| Compound | Space group | System | Method | Remark | Result | experiment |
|---|---|---|---|---|---|---|
| TlZnF₃ | Pm-3m, No. 221 | - | DFT (LDA) | - | calculated min. direct gap 3.880 eV | - |
| RbAgBr₂ | P4/nmm, No. 129 | - | hybrid DFT (HSE06) | - | calculated min. direct gap 3.472 eV | - |
| TlLiCd₃O₄ | Cm, No. 8 | constrained to the CsLiCd₃O₄ lattice | DFT (LDA) | - | calculated min. direct gap 1.265 eV | - |
| ScSnIO₆ | P312, No. 149 | - | HISS | - | calculated min. direct gap 3.386 eV; hole effective mass (harmonic mean over directions) 0.562 m_0; G_VRH 27.36 GPa; VRH Young's modulus 75.20 GPa; elastic constant C11 187.2 GPa; elastic constant C12 140.5 GPa | - |
| Pb4Zr3O10 | I4/mmm | on the lattice of Ba4Zr3O10 | hybrid DFT (HSE06) | - | calculated min. direct gap 3.102 eV | - |
| Al2PSb | P3m1 | +1% biaxial strain in the (0001) plane | DFT (LDA) | doubtful: the gap is so narrow that the bands may be crossed or inverted | calculated min. direct gap 0.136 eV | - |
| KGaTe₂ | I4/mcm, No. 140 | - | vdW-DF | - | calculated min. direct gap 1.030 eV | - |
| NaLi3B2F10 | C2/m | +1% biaxial strain in the (001) plane, other dimensions held | evGW0@r2SCAN | - | calculated min. direct gap 12.63 eV | - |
| Hf2SSe3 | P-1 | - | hybrid DFT (HSE06) | - | calculated min. direct gap 1.190 eV | Hf2SSe3 (alloy, P-3m1): band gap 1.35 eV (300 K, optical absorption edge) |
| LiNbO3-type ZnTiO3 | R3c | +1.5% biaxial strain in the (0001) plane | DD-r2SCANH | - | calculated min. direct gap 5.062 eV | unstrained ZnTiO3 (R-3): band gap 3.06 eV |
| Cs₃SeO₄H | P-43m, No. 215 | - | hybrid DFT (HSE06) | - | calculated min. direct gap 3.888 eV | - |
| Mg₃PCl₃ | Pm, No. 6 | - | hybrid DFT (HSE06) | - | calculated min. direct gap 2.867 eV | - |
| Li₂Tl₂STe₃ | C2, No. 5 | +1% (001) biaxial strain | DD-r2SCANH+SOC | - | calculated min. direct gap 1.363 eV | - |
| Zn3Cd2HgTe6 | P3m1 | - | hybrid DFT (HSE06) | - | calculated min. direct gap 1.173 eV | - |
| HgGaBr4 | P-1 | at 3 GPa | rVV10 | - | calculated min. direct gap 2.070 eV | - |
| beta-disodium disulfide | - | +2% (0001) biaxial strain | PBE0@PBE | - | calculated min. direct gap 3.167 eV | - |
| ordered Ge₀.₁₂₅Si₀.₈₇₅ | I-42m, No. 121 | - | M11 | - | calculated min. direct gap 5.227 eV | - |
| tellurium(IV) oxide | Fdd2, No. 43 | - | hybrid DFT (HSE06) | - | calculated min. direct gap 5.132 eV | TeO2 (alpha-TeO2 (paratellurite), P41212): smallest direct gap 3.79 eV (powder, diffuse reflectance spectroscopy) |
| rhombohedral Bi2Te3 | R-3m | - | M06-2X | - | calculated min. direct gap 3.271 eV | smallest direct gap 0.18 eV |
| ordered Cd₀.₅Zn₀.₅Te | P3m1, No. 156 | constrained to the MgZnTe₂ lattice | PBEsol+SOC | - | calculated min. direct gap 0.421 eV | - |
| Zn₂Pb₂SeS₃ | Pm, No. 6 | - | DD-r2SCANH | - | calculated min. direct gap 2.886 eV | - |
| Pb₃CdSSe₃ | Imm2, No. 44 | +0.5% (001) biaxial strain | HSE12 | - | calculated min. direct gap 1.761 eV | - |
| α-trisilicon tetranitride | P31c, No. 159 | [0001]–[11-20] shear strain: +2.25% | GW (G0W0 from r2SCAN) | - | calculated min. direct gap 6.587 eV | unstrained Si3N4 (P31c): optical gap 5.6 eV (powder, diffuse reflectance edge) |
| Ag₂InGaTe₄ | I-4, No. 82 | P = 8 GPa | HSEsol | - | calculated min. direct gap 1.533 eV | AgGa0.5In0.5Te2 (alloy, I-42d): band gap 1.14 eV (film, optical absorption) |
| InGa3P2As2 | P3m1 | - | WC | - | calculated min. direct gap 0.419 eV | - |
| BaAgSb | P63/mmc | - | hybrid DFT (HSE06) | doubtful: differences from other cells or methods may come from unequal k-meshes, smearings or other settings | calculated min. direct gap 1.105 eV | - |
| ordered Sn₀.₁₂₅Si₀.₈₇₅ | I-42m, No. 121 | - | LDA+SOC | - | calculated min. direct gap 0.480 eV | - |
| In₃AsO₄ | P6₃, No. 173 | - | hybrid DFT (HSE06) | - | calculated min. direct gap 2.177 eV; hole effective mass (harmonic mean over directions) 0.783 m_0; G_VRH 10.09 GPa; VRH Young's modulus 23.59 GPa; elastic constant C11 19.05 GPa; elastic constant C12 4.73 GPa | - |
| lanthanum yttriate | P2₁/m, No. 11 | - | DD-RSH-CAM+SOC | - | calculated min. direct gap 5.665 eV | - |
| BaCa2P2 | P-3m1 | -1.5% uniaxial strain along [11-20] | MS-PBEl | - | calculated min. direct gap 1.845 eV | - |
| SrMgAsBr | P4/nmm | on the lattice of BaMgAsBr | hybrid DFT (HSE06) | - | calculated min. direct gap 1.937 eV | - |
| Hg₂SnTe₂Se₂ | P2, No. 3 | P = 6 GPa | hybrid DFT (HSE06) | - | calculated min. direct gap 0.752 eV | - |